Task: estimate the r²SCAN result for Ag4SiGeTe6 [Cm].
Answer: length of lattice vector a 7.778 Å, b lattice parameter 13.16 Å, length of lattice vector c 7.768 Å, calculated density 5.798 g/cm3, average distance from each atom to its closest neighbor 2.624 Å and angle between the a and c axes of the conventional cell 110.7 degrees

Task: estimate the r²SCAN result for RbPtO6I [P312].
Answer: length of lattice vector a 5.189 Å, length of lattice vector c 6.408 Å, calculated density 5.595 g/cm3 and average distance from each atom to its closest neighbor 2.030 Å

Task: estimate the HSE06+D3 result for rhombohedral SiBr3 [R-3] (at 2 gigapascals).
Answer: length of lattice vector a 6.354 Å, length of lattice vector c 20.55 Å, calculated density 3.713 g/cm3, average distance from each atom to its closest neighbor 2.188 Å, minimum first-shell distance around Br 2.188 Å and distance from bromine to the furthest atom in its first coordination sphere 2.188 Å

Task: estimate the r²SCAN result for Co3Ag2Cu3 [P3m1].
Answer: length of lattice vector a 2.620 Å, length of lattice vector c 17.29 Å, calculated density 9.426 g/cm3 and average distance from each atom to its closest neighbor 2.528 Å

In experiments on unstrained Co2B (C16 type, I4/mcm), a = 5.016, c = 4.221 Å. In experiments on unstrained Co2B (I4/mcm), the density is 8100 kg/m³.
Task: estimate the r²SCAN result for tetragonal Co2B [I4/mcm] (-0.8% biaxial strain parallel to (001)).
Answer: length of lattice vector a 4.881 Å, length of lattice vector c 4.292 Å, calculated density 8.359 g/cm3, average distance from each atom to its closest neighbor 2.106 Å, minimum first-shell distance around Co 2.106 Å and distance from cobalt to the furthest atom in its first coordination sphere 2.711 Å

Task: estimate the r²SCAN result for cubic RuGe [Pm-3m].
Answer: length of lattice vector a 3.012 Å, calculated density 10.55 g/cm3, average distance from each atom to its closest neighbor 2.608 Å and average bond length from Ge to its 8 closest atoms 2.608 Å

Q: What does r²SCAN give for orthorhombic Zr2RuSi2 [Immm] (under uniaxial strain of -0.5% in the [001] direction)?
A: The length of lattice vector a is 3.836 Å, the b lattice parameter is 5.290 Å, the length of lattice vector c is 8.214 Å, the calculated density is 6.768 g/cm3, the average distance from each atom to its closest neighbor is 2.559 Å and the minimum first-shell distance around Si is 2.396 Å.

Q: What does HSE06 give for tetragonal ordered GaAs0.5Sb0.5 [I-42d]?
A: The length of lattice vector a is 5.915 Å, the length of lattice vector c is 11.79 Å, the calculated density is 5.414 g/cm3, the average distance from each atom to its closest neighbor is 2.520 Å and the average bond length from As to its 4 closest atoms is 2.478 Å.

Q: What does HSE06 give for rhombohedral Cd5SSe3Te [R3m] (at 8 gigapascals)?
A: The length of lattice vector a is 4.186 Å, the length of lattice vector c is 51.43 Å, the calculated density is 6.119 g/cm3, the average distance from each atom to its closest neighbor is 2.542 Å, the minimum first-shell distance around Cd is 2.445 Å and the distance from cadmium to the furthest atom in its first coordination sphere is 2.707 Å.

Q: What does r²SCAN give for orthorhombic AlBN2 [Pmn2_1]?
A: The length of lattice vector a is 2.830 Å, the b lattice parameter is 5.017 Å, the length of lattice vector c is 4.518 Å, the calculated density is 3.407 g/cm3, the average distance from each atom to its closest neighbor is 1.636 Å and the minimum first-shell distance around N is 1.546 Å.

Task: estimate the r²SCAN result for orthorhombic BaCu4As2 [Cmmm] (at 10 gigapascals).
Answer: length of lattice vector a 3.979 Å, b lattice parameter 14.50 Å, length of lattice vector c 4.003 Å, calculated density 7.786 g/cm3, average distance from each atom to its closest neighbor 2.482 Å and minimum first-shell distance around Cu 2.350 Å

Experimentally, unstrained TiSe2 (hexagonal, P-3m1) has a density of 5.26 g/cm³.
Q: What does r²SCAN+D3(BJ) give for hexagonal TiSe2 [P6_3mc] (-0.8% biaxial strain parallel to (0001))?
A: The length of lattice vector a is 3.504 Å, the length of lattice vector c is 12.38 Å, the calculated density is 5.194 g/cm3, the average distance from each atom to its closest neighbor is 2.538 Å, the minimum first-shell distance around Se is 2.537 Å and the distance from selenium to the furthest atom in its first coordination sphere is 2.542 Å.

Task: estimate the r²SCAN result for monoclinic Cd2SnTe2Se2 [P2] (at 6 gigapascals).
Answer: length of lattice vector a 5.872 Å, b lattice parameter 5.755 Å, length of lattice vector c 5.873 Å, calculated density 6.332 g/cm3, average distance from each atom to its closest neighbor 2.609 Å and average distance from the Cd site to its 4 nearest neighbors 2.670 Å

Task: estimate the r²SCAN result for TiNbVW [F-43m].
Answer: length of lattice vector a 6.335 Å, calculated density 9.811 g/cm3 and average distance from each atom to its closest neighbor 2.743 Å

When Ag (P63/mmc) is measured, a = 2.93, c = 4.79 Å (diffraction). When Ag (phase not stated) is measured, the density is 10.5 g/cm³ (293 K, cubic).
Q: What does r²SCAN give for hcp Ag?
A: The length of lattice vector a is 2.886 Å, the length of lattice vector c is 4.795 Å, the calculated density is 10.36 g/cm3, the average distance from each atom to its closest neighbor is 2.886 Å, the minimum first-shell distance around Ag is 2.886 Å and the distance from silver to the furthest atom in its first coordination sphere is 2.920 Å.

Task: estimate the r²SCAN result for BaYCuSe3 [Cmcm] (-2% biaxial strain in the (001) plane).
Answer: length of lattice vector a 4.085 Å, b lattice parameter 13.74 Å, length of lattice vector c 10.76 Å, calculated density 5.791 g/cm3, average distance from each atom to its closest neighbor 2.648 Å and minimum first-shell distance around Se 2.455 Å

Task: estimate the r²SCAN result for rhombohedral BaCuZn2 [R3m].
Answer: length of lattice vector a 4.337 Å, length of lattice vector c 17.29 Å, calculated density 5.865 g/cm3 and average distance from each atom to its closest neighbor 2.697 Å

In the lab, Cr3Si (Pm-3n) shows a density of 6.4 g/cm³.
Q: What does r²SCAN give for Cr3Si [Fm-3m] (remark: doubtful)?
A: The length of lattice vector a is 5.778 Å, the calculated density is 6.340 g/cm3, the average distance from each atom to its closest neighbor is 2.502 Å, the minimum first-shell distance around Si is 2.502 Å and the distance from silicon to the furthest atom in its first coordination sphere is 2.502 Å.

Task: estimate the r²SCAN result for AgCu2AsTe4 [I-42m] (-0.8% biaxial strain in the (001) plane).
Answer: length of lattice vector a 6.112 Å, length of lattice vector c 11.94 Å, calculated density 6.109 g/cm3, average distance from each atom to its closest neighbor 2.587 Å, minimum first-shell distance around Te 2.545 Å and distance from tellurium to the furthest atom in its first coordination sphere 2.761 Å

Q: What does r²SCAN give for orthorhombic ordered Si0.5Ge0.5 [Fmmm]?
A: The length of lattice vector a is 3.916 Å, the b lattice parameter is 9.496 Å, the length of lattice vector c is 9.708 Å, the calculated density is 3.706 g/cm3, the average distance from each atom to its closest neighbor is 2.390 Å and the minimum first-shell distance around Ge is 2.426 Å.

Task: estimate the r²SCAN result for orthorhombic YLu3Zr2P6 [Amm2] (-1.5% biaxial strain parallel to (010)).
Answer: length of lattice vector a 5.374 Å, b lattice parameter 5.476 Å, length of lattice vector c 16.10 Å, calculated density 6.885 g/cm3, average distance from each atom to its closest neighbor 2.655 Å and minimum first-shell distance around Lu 2.662 Å

Q: What does HSE06 give for tetragonal Ag2CdZrS4 [I-42m]?
A: The length of lattice vector a is 5.828 Å, the length of lattice vector c is 11.74 Å, the calculated density is 4.562 g/cm3, the average distance from each atom to its closest neighbor is 2.476 Å, the minimum first-shell distance around S is 2.420 Å and the distance from sulfur to the furthest atom in its first coordination sphere is 2.572 Å.

Q: What does PBEsol give for orthorhombic BeCd2SeTe2 [Imm2]?
A: The length of lattice vector a is 4.199 Å, the b lattice parameter is 4.256 Å, the length of lattice vector c is 18.59 Å, the calculated density is 5.676 g/cm3, the average distance from each atom to its closest neighbor is 2.561 Å and the average bond length from Be to its 4 closest atoms is 2.420 Å.

Q: What does r²SCAN give for orthorhombic Cu3Zn2Al [Cmmm]?
A: The length of lattice vector a is 4.113 Å, the b lattice parameter is 12.34 Å, the length of lattice vector c is 2.973 Å, the calculated density is 7.669 g/cm3 and the average distance from each atom to its closest neighbor is 2.536 Å.

Task: estimate the HSE06 result for monoclinic SnPb4SeTe4 [C2/m] (under uniaxial strain of +1% in the [001] direction).
Answer: length of lattice vector a 15.04 Å, b lattice parameter 4.521 Å, length of lattice vector c 11.22 Å, calculated density 7.710 g/cm3, average distance from each atom to its closest neighbor 3.151 Å and minimum first-shell distance around Sn 3.176 Å

Q: What does HSE06 give for tetragonal NaAgGa2S4 [I-4]?
A: The length of lattice vector a is 5.980 Å, the calculated density is 3.678 g/cm3 and the average distance from each atom to its closest neighbor is 2.377 Å.

When unstrained SeO2 (selenolite, tetragonal, P42/mbc) is measured, the density is 4.161 g/cm³ (299 K, X-ray diffraction).
Q: What does r²SCAN+D3(BJ) give for beta-SeO2 [Pmc2_1] (+1.6% biaxial strain parallel to (001))?
A: The length of lattice vector a is 5.170 Å, the b lattice parameter is 4.572 Å, the length of lattice vector c is 7.314 Å, the calculated density is 4.263 g/cm3, the average distance from each atom to its closest neighbor is 1.685 Å and the minimum first-shell distance around O is 1.620 Å.

Q: What does HSE06 give for monoclinic ScAlTa2O8 [P2/m]?
A: The length of lattice vector a is 4.636 Å, the b lattice parameter is 3.060 Å, the length of lattice vector c is 9.366 Å, the calculated density is 7.024 g/cm3, the average distance from each atom to its closest neighbor is 1.961 Å and the angle between the a and c axes of the conventional cell is 91.23 degrees.

Task: estimate the r²SCAN result for ScGa2AlN4 [P3m1].
Answer: length of lattice vector a 3.241 Å, length of lattice vector c 10.48 Å, calculated density 4.657 g/cm3, average distance from each atom to its closest neighbor 1.948 Å, minimum first-shell distance around N 1.875 Å and distance from nitrogen to the furthest atom in its first coordination sphere 2.145 Å

Q: What does r²SCAN give for orthorhombic ZrRhAl2 [Cmcm]?
A: The length of lattice vector a is 4.169 Å, the b lattice parameter is 9.714 Å, the length of lattice vector c is 6.651 Å, the calculated density is 6.118 g/cm3 and the average distance from each atom to its closest neighbor is 2.553 Å.

Q: What does HSE06 give for Cs2RbBr3 [P-3m1]?
A: The length of lattice vector a is 5.106 Å, the length of lattice vector c is 12.54 Å, the calculated density is 3.467 g/cm3 and the average distance from each atom to its closest neighbor is 3.593 Å.

Task: estimate the r²SCAN result for orthorhombic SrZn2O3 [Immm].
Answer: length of lattice vector a 3.322 Å, b lattice parameter 4.261 Å, length of lattice vector c 10.43 Å, calculated density 5.991 g/cm3 and average distance from each atom to its closest neighbor 2.103 Å